Benchmark for monoclinic Sr2MnMoO6

Volume: measured: 12.81 Å³/atom (diffraction) | calculated: r²SCAN+U+rVV10 12.71 Å³/atom; r²SCAN 12.69 Å³/atom; PBE+U 13.27 Å³/atom; r²SCAN+U 12.85 Å³/atom